First-principles data

| Formula | Symmetry | System | experiment | Method | Remark | Result |
|---|---|---|---|---|---|---|
| orthorhombic W6Mo | Fmmm | (010)-oriented surface, 8.9 Å film | - | PET-MAD-S 1.6 (machine-learned potential) | - | surface energy 3.45 J/m² |
| MgCdTe2 | R3m | Ga substituting for Mg (site 1 of 2), 1 in 8 | - | r2SCAN | - | lattice constant a 4.613 Å; lattice constant c 45.02 Å; mean distance from the doped site to its 4 nearest neighbours 2.823 Å; change in volume per atom 0.143 % |
| TaFe2Ni9 | P4/mmm | - | - | PBEsol | - | density of states within about 0.4 eV of the Fermi level 0.757 states/eV per atom; spin polarisation near the Fermi level -44.77 %; largest spin moment on one atom 3.021 μB |
| orthorhombic WSTe | Imm2 | - | - | rVV10 | - | volume 22.5 Å³ per atom |
| tetragonal Hf5Te4 | I4/m | Ag_Hf center (13-fold site), 1 in 15 | - | r2SCAN | - | lattice constant a 10.68 Å; lattice constant c 3.873 Å; mean distance from the doped site to its 13 nearest neighbours 3.294 Å; change in volume per atom 1.310 % |
| orthorhombic WAlO4 | Cmmm | (100)-oriented surface, 12.7 Å film | - | r2SCAN | - | density of states within about 0.2 eV of the Fermi level 0.113 states/eV per atom |
| cubic TmPd2Sn | Fm-3m | - | - | PBEsol+U | - | net magnetic moment 0.37 μB per atom |
| Cs2HOCl | P21/m | (010) surface, 9.3 Å film | - | HSE06 | - | electron affinity 1.10 eV |
| MgIr4 | - | (110) film, about 13 Å thick ({210} on the underlying cubic axes), with Ru for the outermost Ir | - | HSE06 | - | computed band gap 0.00 eV |
| orthorhombic CuAlSTe | Ama2 | - | - | LDA | doubtful: it includes the strain energy of another functional's geometry | formation energy -0.49 eV per atom |
| monoclinic ZrS2 | P2_1/m | (100)-oriented surface, 14.4 Å film | bulk ZrS2 (1T, P-3m1): band gap 1.7 eV | HISS | - | computed band gap 2.37 eV |
| trigonal NaGeBiTe3 | P3m1 | - | - | HSE06 | - | lattice constant a 4.358 Å; lattice constant c 11.26 Å; density 6.162 g/cm³; mean distance to the nearest neighbour 3.069 Å; shortest distance between two atoms 2.902 Å |
| BaYIn2 | P4/mmm | Sr substituting for Ba, 1 in 8 | - | r2SCAN | - | substitution energy 0.11 eV |
| monoclinic Sc5CO5 | C2/m | neutral Va_O center (site 1 of 3), 33-atom cell | - | TM | - | density of states within about 0.4 eV of the Fermi level 0.250 states/eV per atom |
| tetragonal RhNiP | P4/nmm | Cu_Ni center, 1 in 8 | - | HSE06 | doubtful | density of states within about 0.4 eV of the Fermi level 0.163 states/eV per atom |
| trigonal Hf2ZrNbS8 | P-3m1 | Se_S center (site 1 of 4), 1 in 24 | - | r2SCAN+D3(BJ) | - | substitution energy 0.55 eV |
| CaLaAuZn | F-43m | Cu substituting for Au, 1 in 8 | - | HSE06 | - | density of states within about 0.4 eV of the Fermi level 0.576 states/eV per atom |
| triclinic Cu4CoSnSiS7 | P1 | - | - | r2SCAN | not the ground state | hole mass (harmonic mean over directions) 0.418 m_e; shear modulus (Hill average) 34.86 GPa; Young's modulus (Hill average) 91.63 GPa; largest spin moment on one atom 2.292 μB; energy of mixing from Cu4CoSi2S7 and Cu4CoSn2S7 in the C2 structure 2.834 meV/atom; Poisson's ratio (Hill average) 0.314 |
| hexagonal ordered Sr0.5Ca0.5Pd2In | P-6m2 | neutral Va_In center, 32-atom cell | - | PBEsol | - | density of states within about 0.4 eV of the Fermi level 0.439 states/eV per atom |
| trigonal Mg2PbF6 | P-31m | - | - | SevenNet-0+D3(BJ) (machine-learned potential) | - | lowest optical phonon at the zone centre (negative if imaginary) 84.07 cm⁻¹ |
| hexagonal GaTe | - | S_Te center, 1 in 16 | - | BEEF-vdW | doubtful: it includes the strain energy of another functional's geometry | substitution energy -0.40 eV |
| cubic BaSrPt | F-43m | (110)-oriented surface, 21.0 Å film | - | r2SCAN | - | work function 2.42 eV |
| tetragonal Ti2VCN2 | I4/mmm | - | - | HSE06 | - | density of states within about 0.4 eV of the Fermi level 0.299 states/eV per atom |
| trigonal WZrSe3Te | P-3m1 | - | - | SCAN | - | density of states within about 0.4 eV of the Fermi level 0.237 states/eV per atom |